Simulation summary

Crystal  Symmetry  Method  Volume [Å³/atom]  experiment
γ-GeTe  Pnma  rev-vdW-DF2  27.0  GeTe (Fm-3m): volume 27.27 Å³/atom (diffraction)
AsSbSe₂Te  R3m, #160  MACE-MPA-0+D3(BJ) (machine-learned potential)  25.8  -